MACE-MPA-0 (machine-learned potential) run on ordered Ta0.125Nb0.875C (Fmm2) finished: V/N = 11.8 Å³/atom
MACE-MPA-0 (machine-learned potential) run on In2AlN2As (Pm), +0.8% biaxial strain in the (010) plane finished: V/N = 17.5 Å³/atom
PET-OMAD-S (machine-learned potential) run on TiSiC2 (P3m1) finished: V/N = 11.6 Å³/atom
DFT (PBEsol) run on Cs2SrV4O12 (P4/mmm), +3% uniaxial strain along [001] finished: V/N = 18.6 Å³/atom; vs measured: unstrained Cs2SrV4O12 (P4/mmm): volume = 18.41 Å³/atom (diffraction)
PET-MAD-S 1.6 (machine-learned potential) run on t-Te, ε_biax = -1% in the (0001) plane finished: V/N = 36.1 Å³/atom; vs measured: unstrained Te (P3121): volume = 34.00 Å³/atom (diffraction)
Stillinger-Weber (force field) run on ordered Cd0.5Zn0.5S (P-4m2), ε_biax = -3% in the (001) plane finished: V/N = 21.4 Å³/atom
DFT (PBE) run on SnO2 (P6222) finished: V/N = 23.2 Å³/atom; vs measured: SnO2 (P42/mnm): volume = 11.91 Å³/atom (diffraction)
DFT (LDA) run on PtCu3Sn4 (P2/m), ε_biax = -1% in the (010) plane finished: V/N = 18.3 Å³/atom
DFT (PBE) run on Sr2ScNbO6 (P4/mmm) finished: V/N = 13.6 Å³/atom
DFT (PBEsol) run on Pb2BiNbO6 (P4/mmm), at 4 GPa finished: V/N = 14.5 Å³/atom
PET-OMat-S (machine-learned potential) run on Zr (Fm-3m) finished: V/N = 23.2 Å³/atom; vs measured: Zr (Im-3m): volume = 23.72 Å³/atom (diffraction)
DFT (PBE) run on ε-In2S3, ε_biax = +1.6% in the (0001) plane finished: V/N = 23.3 Å³/atom; vs measured: unstrained In2S3 (R-3c): volume = 21.83 Å³/atom (diffraction)
DFT (LDA) run on Ge2As2Te5 (P-3m1), uniaxially strained by +1.5% along [11-20] finished: V/N = 25.9 Å³/atom
DFT (LDA) run on rock-salt InN (Fm-3m), ε_biax = -0.75% in the (001) plane finished: V/N = 12.2 Å³/atom; vs measured: unstrained InN (P63mc): volume = 15.39 Å³/atom (diffraction)
DFT (PBEsol) run on NaZnAs (P4/nmm) finished: V/N = 20.0 Å³/atom
DFT (PBE) run on ordered Zr0.75Hf0.25O2 (P-4m2), ε_biax = +1.5% in the (001) plane finished: V/N = 11.7 Å³/atom
DFT (PBE) run on TaTiN2 (Imm2) finished: V/N = 10.4 Å³/atom
CHGNet 0.3.0 (machine-learned potential) run on CoNi2Al3 (P4/mmm), ε_biax = +2% in the (001) plane finished: V/N = 12.0 Å³/atom
DFT (r2SCAN) run on K2LiSbI6 (Fm-3m) finished: V/N = 42.0 Å³/atom
PBE+D3(BJ) run on HfTaSnS6 (P3m1), pressure: 2 GPa finished: V/N = 19.8 Å³/atom
DFT (PBEsol) run on ScTi2BiO6 (R3) finished: V/N = 11.4 Å³/atom
DFT (LDA) run on AgTe3 (Im-3m), -0.75% uniaxial strain along [111] finished: V/N = 26.8 Å³/atom; vs measured: unstrained AgTe3 (R3m): volume = 28.44 Å³/atom (diffraction)
DFT (LDA) run on InGaO3 (P63/mmc) finished: V/N = 11.2 Å³/atom; vs measured: volume = 11.42 Å³/atom (diffraction)
PET-OMAD-S (machine-learned potential) run on ordered CdS0.75Se0.25 (C2/m), ε_biax = -1% in the (001) plane finished: V/N = 20.1 Å³/atom
DFT (LDA) run on ScGaO3 (R32) finished: V/N = 10.4 Å³/atom
DFT (r2SCAN) run on SrSc2NbO6 (R32) finished: V/N = 12.7 Å³/atom
rev-vdW-DF2 run on CdSn2O3 (P4/nmm) finished: V/N = 19.1 Å³/atom
DFT (LDA) run on YScAlN3 (Imm2) finished: V/N = 11.2 Å³/atom
DFT (PBEsol) run on Cr2Te3 (P-31c), ε_biax = +3% in the (0001) plane finished: V/N = 24.4 Å³/atom; vs measured: unstrained Cr2Te3 (P-31c): volume = 24.27 Å³/atom (diffraction)
DFT (PBEsol) run on CdGePAs (R3m) finished: V/N = 24.1 Å³/atom
PET-OMat-S (machine-learned potential) run on La2Ag2Ti3O10 (I4/mmm), at 5 GPa finished: V/N = 12.4 Å³/atom; vs measured: La2Ag2Ti3O10 (I4/mmm) at ambient pressure: volume = 12.43 Å³/atom (diffraction)
DFT (r2SCAN) run on MoAl2 (P4/mmm), ε_biax = +1.5% in the (001) plane finished: V/N = 19.4 Å³/atom